First-principles data

formula & symmetry & case & experiment & theory & remark & result \\
\hline
BCT-zinc oxide & - & - & ZnO (wurtzite, P63mc): band gap 3.37 eV & HSE06@PBE & - & calculated lowest direct bandgap 2.634 eV \\
B2PN & No. 115 & - & - & HSE06 & - & calculated lowest direct bandgap 1.486 eV \\
ZnCdMgO3 & No. 4 & +1.5% biaxial strain in the (001) plane & - & PBEsol & doubtful: it relaxed to a cell whose proportions differ from the given one's by over 8% & calculated lowest direct bandgap 0.984 eV \\
HfPtSi & F-43m & - & - & PBE & - & bulk modulus B_0 161 GPa \\
HgMnPI & No. 156 & - & - & PET-OMat-S (machine-learned potential) & - & mean atomic volume 26.2 Å³/atom \\
ZrAl2MgO6 & No. 44 & - & - & MACE-MPA-0 (machine-learned potential) & - & mean atomic volume 9.8 Å³/atom \\
CoPtIr2Si4 & No. 6 & - & - & LDA & - & average DOS within approximately ±0.2 eV of the Fermi level 0.264 states/eV per atom \\
HfTe2 (hafnium ditelluride) & - & two-dimensional structure & - & PBE & - & average DOS within approximately ±0.2 eV of the Fermi level 0.243 states/eV per atom; mean 2D Young's modulus 44.02 N/m \\
Si4Ge3C & P-43m & - & - & PET-OMAD-S (machine-learned potential) & - & formation energy per atom 0.16 eV atom⁻¹ \\
t-hafnium oxide & - & -3.6% biaxial strain in the (001) plane & unstrained HfO2 (P21/c): volume 11.53 Å³/atom (diffraction) & PBEsol & - & mean atomic volume 10.4 Å³/atom \\
InLiP2O6 & C2 & - & - & PBE0@PBE & - & calculated bandgap 4.14 eV \\
Ir2WTa & No. 123 & - & - & MACE-MPA-0 (machine-learned potential) & - & mean atomic volume 15.5 Å³/atom \\
NiRuGeSi & No. 4 & +1% uniaxial strain along [010] & - & PET-OMat-S (machine-learned potential) & - & strain-induced change in total energy 0.616 meV/atom; tension-positive uniaxial stress 1.477 GPa \\
tetrataenite (NiFe) & - & - & Fe0.5Ni0.5 (alloy, Fm-3m): saturation moment per atom 1.65 μB (magnetisation) & PBEsol & - & net magnetization 1.57 Bohr magnetons per atom \\
fluorite-type tin dioxide & - & - & SnO2 (P42/mnm): volume 11.91 Å³/atom (diffraction) & r2SCAN & - & mean atomic volume 10.9 Å³/atom \\
WMoNb2S8 & - & two-dimensional structure, +0.5% biaxial strain in its plane & - & GFN1-xTB (tight binding) & - & average DOS within approximately ±0.2 eV of the Fermi level 0.750 states/eV per atom; strain-induced change in total energy 0.567 meV/atom; mean normal membrane stress (tension positive) 0.482 N/m \\